## CaMgHf2O6 (Imm2)
r2SCAN results
energy of formation: -3.5 eV/atom

## K2LaTlI6 (R3), on the lattice of K2YTlI6
HISS results
calculated band gap: 4.1 eV

## AgCdAlTe3 (Cm)
r2SCAN results
calculated smallest direct gap: 0.923 eV

## Ta2Co (I4/mcm), -1% biaxial strain in the (001) plane
HSE06 results
density of states within about 0.2 eV of the Fermi level: 0.646 states/eV per atom
energy relative to the unstrained cell: 4.690 meV/atom
mean in-plane stress, positive in tension: -4.997 GPa

## AgNO3 (silver nitrate) (R3c)
PBEsol results
volume: 13 Å³/atom
experiment: AgNO3 (Pbca): volume 12.97 Å³/atom (diffraction)

## Mg3 S3 Se1 Zn1 (R3m), at the lattice parameters of CdMg3S3Se
r2SCAN results
static permittivity: 8

## Sb2O5 (antimony pentoxide) (Fdd2), under biaxial strain of +1% in the (001) plane
r2SCAN+D3(BJ)-ATM results
mean electronic relative permittivity: 3.961
long-wavelength refractive index (mean over directions): 1.990
experiment: unstrained Sb2O5 (phase not stated): refractive index 2 (mean index)

## AgMnCdAlO4 (I-4)
PBEsol results
energy of formation: -1.5 eV/atom